BaMgAu2Ga (I-4m2) by MS-PBEl -> energy of formation -0.65 eV/atom
NaCl-type gallium nitride by HSE06 -> calculated band gap 1.94 eV; vs observed: GaN (phase not stated): band gap = 3.5 eV (300 K, direct, approximate)
trigonal ZrSnSSe3 (P3m1, No. 156), at 1 GPa by HSE06+D3 -> lowest optical phonon at the zone centre (negative if imaginary) 22.62 cm⁻¹
GeBiSe3 (R-3) by optB88-vdW (remark: doubtful: it includes the strain energy of another functional's geometry) -> energy of formation -0.32 eV/atom
D019 Fe3Sn, +1% uniaxial strain along [1-100] by OFR2 -> net moment 1.75 μB/atom; vs observed: unstrained Fe3Sn (P63/mmc): saturation moment per atom = 1.7 μB (single crystal, 2 K, SQUID magnetometry)
cubic Zr6ZnSn (Pm-3, No. 200) by r2SCAN -> energy of formation -0.26 eV/atom
orthorhombic Pb2MgSSe2 (Imm2, No. 44), +1.5% uniaxial strain along [100], other dimensions held by r2SCAN -> energy relative to the unstrained cell 1.756 meV/atom, uniaxial stress, positive in tension 1.444 GPa
TaAs (I41md), at 12 GPa by PBEsol -> bulk modulus 242 GPa
Tl2BaSn2Te4 (C2/m) by HSE06 -> volume 37.2 Å³/atom
monoclinic ordered Al0.5In1.5SiS (C2, No. 5) by GW (G0W0 from HSE06) -> calculated band gap 1.80 eV
trigonal TiW5Al2C4 (P3m1, No. 156) by HSE06 (remark: doubtful: it includes the strain energy of another functional's geometry) -> energy of formation -0.04 eV/atom
tetragonal ordered Sr0.5Ca1.5Li (P4mm, No. 99) by r2SCAN -> density of states within about 0.2 eV of the Fermi level 0.955 states/eV per atom, Drude plasma energy (mean over directions) 4.107 eV, Drude plasma energy (in the basal plane) 4.043 eV, Drude plasma energy (along c) 4.233 eV, resistivity times mean free path, ρλ (mean over directions) 15.53 10⁻¹⁶ Ω m², resistivity times mean free path, ρλ (in the basal plane) 16.02 10⁻¹⁶ Ω m²
orthorhombic Sc2RuP (Amm2, No. 38) by PBEsol+DMFT -> largest lasting moment of a d shell in the paramagnet 0.089 μB, largest instantaneous moment of a d shell 1.445 μB, mass enhancement of the quasiparticles 1.055
orthorhombic HfTi2Fe3Al6 (Imm2, No. 44), on the lattice of HfTi2Ru3Al6 by PET-OMat-S (machine-learned potential) (remark: without LO-TO splitting) -> top optical phonon 368 cm-1
L12 Fe3Ga (Pm-3m, No. 221) by r2SCAN -> volume 12.1 Å³/atom; vs observed: volume = 12.67 Å³/atom (diffraction)
hexagonal Hf2Ti2Al3 (P6/mmm, No. 191) by HSE06 -> density of states within about 0.2 eV of the Fermi level 0.336 states/eV per atom, shear modulus (Hill average) 97.35 GPa, Young's modulus (Hill average) 229.1 GPa, elastic constant C11 281.2 GPa, elastic constant C12 44.19 GPa, elastic constant C13 53.27 GPa